Compound; Symmetry; System; Method; Remark; Result; measured
scheelite-type ScVO4; I41/a; -0.75% biaxial strain in the (001) plane; r2SCAN; -; computed Eg 2.79 eV; unstrained ScVO4 (I41/amd): optical gap = 3.49 eV (77 K, lowest band of the luminescence excitation spectrum)
CoN; F-43m; at 3 GPa; PBEsol; -; "density of states N(E) averaged over approximately EF ± 0.2 eV 0.700 states/eV per atom; Fermi-surface average of vF 5.081 10⁵ m/s"; -
monoclinic MgLa2SiO6; C2/m; on the lattice of MgLa2TiO6; DD-RSH-CAM; -; computed Eg 6.37 eV; -
L12 TiRh3; -; -; r2SCAN; -; "length of lattice vector a 3.821 angstrom; D_calc 10.62 g/cm3; average distance from each atom to its closest neighbor 2.702 angstrom"; a = 3.845 Å (annealed at 600 to 900 C), density = 10.51 g/cm³
trigonal Hf2SnS4Se2; P-3m1; +1.8% shear strain between [0001] and [1-100]; r2SCAN+D3(BJ); without LO-TO splitting; highest-frequency Γ mode without LO–TO splitting 325 cm^-1; -
rhombohedral Ti2SnN; R-3m; -; PET-OMAD-S (machine-learned potential); -; ΔHf -1.23 eV per atom; -
tetragonal Ga2AlBN4; P-42m; -; LDA; -; ΔHf -0.99 eV per atom; -
monoclinic In2B2As3Sb; Cm; -; PET-OMAD-S (machine-learned potential); -; bulk modulus 75 GPa; -